Computed values

At the GGA-PBEsol level, Mg2NiAu3Zn10 intermetallic (Cm, No. 8) shows a mean atomic volume of 15.2 Å³ per atom.

According to MACE-MPA-0 (machine-learned potential), the iron palladium boride FePdB2 (Imma, No. 74) has a mean atomic volume of 9.2 Å³ per atom.

According to rev-vdW-DF2, TaPt2Se4Te2 (Cm, No. 8) has a mean atomic volume of 23.5 Å³ per atom.

At the r²SCAN level, MgSnN2O8 (C2/m, No. 12) shows a mean atomic volume of 10.2 Å³ per atom.

At the r²SCAN level, the lanthanum scandium aluminum oxide LaScAl2O6 (P-3m1, No. 164) (under uniaxial strain of +0.5% in the [11-20] direction) shows a mean atomic volume of 11.9 Å³ per atom.

According to r²SCAN+D3(BJ), C4H9N7 (P2_1/m, No. 11) (at 2 GPa) has a mean atomic volume of 8.0 Å³ per atom. In experiments on C4H9N7 (P21/m) at ambient pressure, the volume is 9.42 Å³/atom (273 K, diffraction).

According to GGA-PBEsol, HgIn4Sb4S (R3m, No. 160) has a mean atomic volume of 32.9 Å³ per atom.

According to PET-OMat-S (machine-learned potential), the cadmium gallium bismuth selenide CdGa4Bi4Se (R3m, No. 160) (at 4 GPa) has a mean atomic volume of 30.3 Å³ per atom.

At the HSE level, Hf3Zr6Ti3Fe2Se4 (P31m) (at 1.5 GPa) shows a mean atomic volume of 18.0 Å³ per atom.

According to GAM, Li2CdGeTe4 (I-42m, No. 121) has a mean atomic volume of 33.9 Å³ per atom.

According to PET-OMat-S (machine-learned potential), CoNiAl5 intermetallic (R3m, No. 160) has a mean atomic volume of 14.1 Å³ per atom.

At the GGA-PBEsol level, SmPt2Zn2 intermetallic (P4/mmm, No. 123) shows a mean atomic volume of 18.7 Å³ per atom.

According to PET-OMat-S (machine-learned potential), In5AsAlP7 (R3m) has a mean atomic volume of 25.1 Å³ per atom.

According to optB88-vdW, NaBrF6 (R-3m, No. 166) has a mean atomic volume of 15.2 Å³ per atom.

At the MACE-MPA-0 (machine-learned potential) level, InPtAu6 (I4/mmm) shows a mean atomic volume of 18.1 Å³ per atom.

According to GGA-PBEsol, Ir6ZnAl5 intermetallic (Cmmm, No. 65) has a mean atomic volume of 13.4 Å³ per atom.